Calculated properties

When wurtzite CdSe [P63mc] (+3% uniaxial strain along [0001]) is calculated with bond-order (force field), the lowest optical phonon frequency at Γ (imaginary shown as negative) is 56.07 cm^-1. When BiSbO₂Te₂ [Cmmm] (at the lattice parameters of BiSbO₂Se₂) is calculated with r²SCAN, the average DOS within approximately ±0.2 eV of the Fermi level is 0.336 states/eV per atom. We ran r²SCAN on ordered Sn₀.₁₂₅Ge₀.₇₅Si₀.₁₂₅ [R3m] and found that its average DOS within approximately ±0.2 eV of the Fermi level is 0.011 states/eV per atom. When a 2D sheet of ordered Hg₀.₅Zn₀.₅Cl₂ (uniaxial strain ε_yy = +0.75%, y in-plane and ⊥ shortest lattice vector) is calculated with HSE06@PBE, the E_vac − E_VBM is 8.43 eV. We ran TPSS on Au [Fm-3m] (at 4 GPa) and found that its computed band gap is 0.00 eV. When Au (Fm-3m) at ambient pressure is measured, the band gap is 0 eV (a metal, no gap). We ran MACE-MPA-0 (machine-learned potential) on ordered NiGe₀.₅Si₀.₅ [P2₁/m] (under biaxial strain of +2% in the (001) plane) and found that its V/N is 13.1 Å3/atom. When β-Zn2V2O7 [C2/m] (-1.2% uniaxial strain along [100]) is calculated with r²SCAN (remark: doubtful), the directionally averaged hole effective mass (harmonic mean) is 2.561 m₀. We ran vdW-DF-cx on KNaF2 [R-3m] (+2.25% shear strain between [11-20] and [0001]) and found that its computed min. direct gap is 6.171 eV. When nickeline (NiAs) [P63/mmc] is calculated with SCAN, the average DOS within approximately ±0.2 eV of the Fermi level is 0.543 states/eV per atom. When IrPt₃ [P4/mmm] ([100], [001] shear strain component = +3.6%) is calculated with r²SCAN, the average DOS within approximately ±0.2 eV of the Fermi level is 1.575 states/eV per atom. We ran LDA on Nb₄VC₂N₃ [P-6m2] (-0.75% axial strain in the [11-20] direction) and found that its average DOS within approximately ±0.2 eV of the Fermi level is 0.488 states/eV per atom. We ran PET-OMat-S (machine-learned potential) on InGaAlAs3 [Cm] and found that its enthalpy of formation is -0.34 eV atom⁻¹. We ran GGA-PBE on Sr₂MnAlO₆ [P4/mmm] and found that its net magnetic moment μ is 0.23 Bohr magnetons per atom. We ran GGA-PBEsol on SrPbZr₂O₆ [Pmm2] (remark: doubtful) and found that its directionally averaged hole effective mass (harmonic mean) is 1.849 m₀. When SnSSe [P3m1] (under biaxial strain of +1.6% in the (0001) plane) is calculated with PBE+D3(BJ), the computed min. direct gap is 0.809 eV. When Hf₂TiVN₄ [Cmmm] is calculated with GGA-PBEsol, the V/N is 10.3 Å3/atom. We ran MACE-MPA-0+D3(BJ) (machine-learned potential) on PTaO₄ [Cmmm] and found that its lowest optical phonon frequency at Γ (imaginary shown as negative) is -177.6 cm^-1. We ran r²SCAN on YAl₂N₃ [P-3m1] and found that its compression modulus is 218 GPa. When GeSi7 [P-4m2] (-3% biaxial strain in the (001) plane) is calculated with GGA-PBE, the lowest optical phonon frequency at Γ (imaginary shown as negative) is 97.85 cm^-1. We ran GGA-PBE on SnSi₅C₆ [P3m1] (+2.4% axial strain in the [0001] direction) and found that its directionally averaged hole effective mass (harmonic mean) is 0.590 m₀, its strain-induced change in total energy is 9.253 meV per atom and its uniaxial stress σ (positive in tension) is 10.72 GPa. We ran r²SCAN on SnPt2Se6 [P-3m1] (+3% biaxial strain in the (0001) plane) and found that its average DOS within approximately ±0.2 eV of the Fermi level is 0.126 states/eV per atom. When tantala [Pmmn] (under biaxial strain of -1.2% in the (001) plane) is calculated with WC, the computed min. direct gap is 2.945 eV. Experimentally, unstrained Ta2O5 (Amm2) has a band gap of 4.0 eV (powder, diffuse reflectance). When SnZrSi₂O₈ [Amm2] (under 1.5 GPa) is calculated with HSE06@PBE, the computed band gap is 4.57 eV. When trigonal lithium hexafluorozirconate is calculated with GGA-PBEsol, the V/N is 11.0 Å3/atom. Experimentally, Li2ZrF6 (P-31m) has a volume of 11.12 Å³/atom (diffraction).